Calculated properties

At the r²SCAN level, Sc5SbS4 (space group Immm) shows a bulk modulus of 95 GPa.
At the HSE level, Pb₃V₂O₈ (space group C2, No. 5) shows a computed minimum vertical gap between the valence and conduction bands of 4.21 eV, a D_calc of 6.80 g cm⁻³ and a ΔE vs. competing phases of -22 meV/atom.
At the the RPA on the rivals' mixture (on r2SCAN's orbitals) level, CsLaZnTe₃ (space group Cmcm, No. 63) shows a ΔE_RPA relative to the competing phase mixture of 7 meV/atom.
According to r²SCAN, Pd₂SeS (space group P-4m2, No. 115) has a bulk modulus of 99 GPa.
At the r²SCAN level, Sc₃SiSe₂ (space group C2/c, No. 15) shows an electrical resistivity of a square nanowire 8 nm wide at room temperature (r2SCAN, with any SOC correction) of 45.7 micro-ohm cm, a Drude relaxation time at room temperature (r2SCAN, with any spin-orbit correction) of 17.1 fs, a ρph(77 K) from Ziman's formula (r2SCAN, with any SOC correction) of 2.25 micro-ohm cm, a Drude plasma energy at the r2SCAN level, with any correction for the spin-orbit interaction of 3.76 eV, a phonon-limited TCR at room temperature (r2SCAN, including any SOC correction) of 0.386 % per K and a r2SCAN electrical resistivity anisotropy ratio (max/min, including any SOC correction) of 1.25.
According to HSE, orthorhombic LiGaSe₂ has a computed minimum vertical gap between the valence and conduction bands of 3.19 eV, a D_calc of 4.15 g cm⁻³ and a ΔE vs. competing phases of -85 meV/atom. In experiments on it, the band gap is 3.13 eV (295 K, optical transmittance) and the density is 4.24 g/cm³ (single crystal, calculated from X-ray cell).
According to Ziman's formula (on r2SCAN's electron-phonon coupling, with PBEsol's spin-orbit correction), Y2HfN2 (space group Immm) has a phonon-limited TCR at room temperature (r2SCAN, including any SOC correction) of 0.418 % per K.
At the r²SCAN level, KPd₂Pb (space group P6₃/mmc, No. 194) shows a bulk modulus of 35 GPa.
According to HSE, zircon-type TiSiO₄ has an atomic volume of 10 Å^3/atom.
According to TASK, InGa2AlO6 (space group Pna21) has a computed direct–fundamental bandgap difference (TASK) of 0.00 eV.
At the r2SCAN+U+rVV10 level, Cs₂MnCl₄ (space group I4/mmm, No. 139) shows a bulk modulus of 24 GPa.
At the r²SCAN level, Ca₃Ta₂O₈ (space group I4₁/a, No. 88) shows an electronic dielectric permittivity εel (r2SCAN meta-GGA) of 3.88.
At the r2SCAN+rVV10 level, SrZnSb2 (space group Pnma) shows a net spin moment of 0.0 Bohr magnetons per atom.
At the r²SCAN level, Zn₂As₂O₇ (space group C2/c, No. 15) shows a bulk modulus of 72 GPa.
At the r²SCAN level, Ca2Pd3Bi4 (space group I4/mmm) shows a net spin moment of 0.0 Bohr magnetons per atom.
At the HSEsol level, In₂SnSe (space group I-42d, No. 122) shows a computed band gap of 0.2 eV.
At the r2SCAN+rVV10 level, Ag2MgSiS4 (space group Pc) (remark: without LO-TO splitting) shows a highest optical phonon frequency at Γ of 525 1/cm.
At the r2SCAN, with independent particles level, LaAg₂Si₂ (space group I4/mmm, No. 139) (gap: HSE06) shows a thickness giving an optical density (OD) of 3 at a wavelength of 193 nm of 50 nm, a film refractive index at 193 nm of 1.51 and an extinction coefficient k of the film at 193 nm of 2.15.
At the r2SCAN's bands fitted to HSE06's (with spin-orbit coupling) level, Mg₂NF (space group I4₁/amd, No. 141) shows an Eg of the adopted band structure in HSE06 with spin-orbit interaction of 3.67 eV.
At the r²SCAN level, a (017)-oriented surface of Pr₃Cu₄Si₄ (space group Immm, No. 71) shows a γ_surf of 1.3 J/m2.
According to Boltzmann equation in r2SCAN, Ca₃UO₆ (space group P2₁/c, No. 14) (temperature: 300) has a mean phonon Γ/ω at room temperature (r2SCAN BTE) of 8.17 %.
According to r2SCAN+rVV10, a (110)-oriented surface of Cu₂ZnSiTe₂S₂ (space group C2, No. 5) has a γ_surf of 0.5 J/m2.
According to r2SCAN+rVV10 with independent particles and HSE06's gap, at long wavelengths, CuSbS₃ (space group P2₁/c, No. 14) has an IPA birefringence Δn(0) in the static limit of 0.210 and a static refractive index in the independent-particle approximation of 3.06.
According to r²SCAN, Ag₂HgSiS₄ (space group I-42m, No. 121) has a D_calc of 5.30 g cm⁻³, a ΔE vs. competing phases of 10 meV/atom and a cohesive energy of 3.25 eV/atom.
At the r²SCAN level, K₃SbTe₃ (space group P2₁3, No. 198) shows a κ_lat along the a axis at room temperature from the phonon Boltzmann equation in r2SCAN of 0.24 W/m-K, a b-axis κl at room temperature obtained by solving the BTE with the r²SCAN functional of 0.24 W/m-K, a lattice thermal conductivity along [001] at room temperature obtained by solving the BTE with r2SCAN force constants of 0.24 W/m-K, a κ-weighted median phonon MFP (r2SCAN, BTE, 300 K) of 12.8 nm, a lattice contribution to the thermal conductivity at room temperature (directional average, single isotope per element, r2SCAN + BTE) of 0.24 W/m-K and a four-phonon contribution to the total scattering rate of heat-carrying phonons at room temperature (BTE, r2SCAN) of 14.1 %.
According to r²SCAN, Ca₂CuFeO₃Se (space group P4/nmm, No. 129) has a site magnetic moment (max.) of 3.60 Bohr magnetons, a saturation magnetisation μ_0M_s of 0.00 T and an E(lowest non-FM order) − E(FM) of -268 meV per magnetic atom. In the lab, Ca2CuFeO3Se (P-42m) shows an ordered moment of 4.02 μB (for Fe, 8 K, neutron powder diffraction).
According to GGA-PBEsol, Sc2WC2 (space group C2/m) has a D_calc of 7.38 g cm⁻³, a ΔE vs. competing phases of 20 meV/atom and a total density of states (TDOS) at EF of 0.55 per eV per atom.
At the r²SCAN level, Er₃CSe₂ (space group Immm, No. 71) shows a bulk modulus of 98 GPa.
At the r2SCAN+U level, a (11-3)-oriented surface of Y₂FeCrO₆ (space group P2₁/c, No. 14) shows a γ_surf of 1.5 J/m2.
According to r2SCAN+rVV10, the (010) surface of CsDyBeTe3 (space group Cmcm) has a γ_surf of 0.3 J/m2.
According to r²SCAN, Mg₄AuHg (space group Pmc2₁, No. 26) has a formation enthalpy of -0.4 eV/atom.
At the strained cells' levels (r2SCAN, without spin-orbit coupling) level, KCuTe (space group P63/mmc) shows a deformation potential constant E1 for electrons of 4.5 eV.